Simulation summary

[HSE03] InGaAsP (#1): computed band gap = 0.79 eV
[GGA-PBE] Y2ScInN4 (#47), shear strain of +6.75% between the [100] and [010] directions: computed band gap = 0.46 eV
[PBE0@PBE] orthorhombic ZnSiN2 (Pna21), +1% biaxial strain in the (001) plane, other dimensions held: computed band gap = 5.38 eV
[PBE+D3] rock-salt AgCl (remark: doubtful): computed band gap = 0.90 eV [experimental value: band gap 3.2 eV (298 K)]
[GFN1-xTB (tight binding)] WMoSe4 (#187), shear strain of +3.6% between the [1-100] and [11-20] directions: computed band gap = 1.11 eV [experimental value: Mo0.5W0.5Se2 (monolayer, P63/mmc): optical gap 1.63 eV (monolayer, 12 K, photoluminescence)]
[GGA-PBE] cubic SrTiO3 (#221): computed band gap = 1.84 eV [experimental value: band gap 3.2 eV (cubic perovskite)]
[GGA-PBEsol] FeAs4 (#15), ε_biax = +4.5% in the (100) plane: computed band gap = 0.00 eV
[r2SCANh] SnTi3S8 (#81), in the SnTi3Se8 lattice: computed band gap = 2.37 eV
[vdW-DF-C09] Ba2ZrSnO6 (#123): computed band gap = 2.69 eV [experimental value: BaZr0.5Sn0.5O3 (alloy, Pm-3m): band gap 4.2 eV (UV-vis diffuse reflectance at room temperature)]
[HSE06@PBE] W4STe7 (#6): computed band gap = 1.04 eV
[GGA-PBEsol] K2TiWO6 (#123): computed band gap = 0.00 eV
[PBE+D3(BJ)] In2Ga2Se3Te (#156), ε_biax = -3% in the (0001) plane: computed band gap = 0.00 eV
[HSE06@PBE] rutile SnO2, ε_biax = +1.6% in the (001) plane: computed band gap = 2.56 eV [experimental value: unstrained SnO2 (rutile, P42/mnm): band gap 3.5 eV]
[HSEsol] AlTaO4 (#115): computed band gap = 4.48 eV
[HSE06@PBE] Ag2ZnSnS4 (#121), ε_biax = +1.5% in the (110) plane: computed band gap = 1.16 eV
[GGA-PBE] Li2MgSn (#123): computed band gap = 0.00 eV